* La2AsSe in I41/amd, neutral Se-site vacancy, 32-atom cell, chemical potentials of the pure elements: DFT-HSE06 (remark: doubtful: it includes the strain energy of another functional's geometry) E_form 4.91 eV
* Y5Pd4In in P4/mmm: DFT-PBEsol formation energy per atom -0.81 eV atom⁻¹
* CuAlSe2 in P42/m, neutral Al-site vacancy, calculated in a cell of 32 atoms: DFT-HSE06 (remark: doubtful: the cell, or its vacuum, may be too small for this result) calculated largest eigenvalue gap in the neighborhood of the Fermi level 2.567 eV [experimental value: undoped CuAlSe2 (I-42d): band gap = 2.5 eV (optical absorption and thermoreflectance)]
* Co3CuAl4 in P4/mmm: DFT-PBEsol formation energy per atom -0.53 eV atom⁻¹
* K2Cd3SnP4 in Cm, (010) surface, 6.4 Å film: DFT-r2SCAN E_vac − E_F 4.21 eV
* AuAlTe2 in I-42d: PET-OMat-S+D3(BJ) (machine-learned potential) cell volume per atom 29.6 Å3/atom
* V10Si6C in P-31m, neutral C on the Si site, calculated in a cell of 34 atoms: BEEF-vdW density of states within about 0.4 eV of the Fermi energy 0.704 states/eV per atom
* CsRhSe2(11-20) in R3m, 7.8 Å thick film: DFT-HSE06 (remark: doubtful: it includes the strain energy of another functional's geometry) specific surface energy 0.42 J/m²
* InSn3Te4 in P4/mmm, Pb substituting for Sn (site 1 of 2), 1 in 12: DFT-HSE06 density of states within about 0.4 eV of the Fermi energy 0.204 states/eV per atom
* Ba5Al5Sn in P-6m2, Hg dopant on an Al site (4-fold site), site fraction 1/20: DFT-r2SCAN lattice parameter along the a axis 6.123 angstrom, cell length c 11.18 angstrom, ⟨d⟩ from the doped site to its 4 NNs 2.724 angstrom, relative change in mean atomic volume 1.103 %
* Ga2GeTe(110) in I-42d, 16.8 Å thick film: DFT-PBEsol electron affinity χ 4.06 eV
* Ta5Mo4(100) in I4/mmm, 9.6 Å thick film: DFT-r2SCAN E_vac − E_F 4.01 eV
* GaAlNSb(010) in Cc, 11.2 Å thick film: DFT-PBEsol specific surface energy 0.66 J/m²
* Ru3GaAl2(010) in Cmmm, 12.6 Å thick film: DFT-HSE06 E_vac − E_F 4.88 eV
* Bi4Sb2Se9 in P-1: PBEsol+D3(BJ) (remark: doubtful: it includes the strain energy of another functional's geometry) formation energy per atom -0.34 eV atom⁻¹
* Tl5BiSe4 in C2/m, (100) surface, 8.4 Å film: DFT-HSE06 ⟨d_NN⟩ 2.994 angstrom, z_max − z_min of the slab's atomic positions 6.868 angstrom, minimum interatomic distance 2.937 angstrom
* β-U3O8: DFT-PBEsol largest atomic spin magnetic moment 0.657 μB
* Fe2Rh3Cu(10-10) in P-3m1, 7.2 Å thick film: DFT-HSE06 (remark: doubtful: the cells may differ in a second way, such as a distortion that only some of them made, so their differences needn't come from the stated change) magnetic moment 1.63 μ_B/atom
* TaNb2Ru5(100) in Pbam, 10.8 Å thick film: DFT-HSE06 calculated E_gap 0.00 eV
* NbW5Mo4(110) in P4/mmm, 4.5 Å thick film: r²SCAN+SOC (remark: doubtful: it includes the strain energy of another functional's geometry) specific surface energy 3.10 J/m²
* Ir6NiGa5(001) in Immm, 6.4 Å thick film: DFT-r2SCAN magnetic moment 0.06 μ_B/atom
* K2YO6I in Fm-3m: DFT-HSE06 calculated E_gap 4.40 eV
* ordered Ba1.5Sr0.5Au2Sn in C2: DFT-PBEsol formation energy per atom -0.72 eV atom⁻¹
* MnCo2Sn in P4/mmm, neutral Co on the Mn site, 32-atom cell, chemical potentials of the pure elements: r²SCAN+rVV10 (remark: doubtful: it includes the strain energy of another functional's geometry) E_form 0.43 eV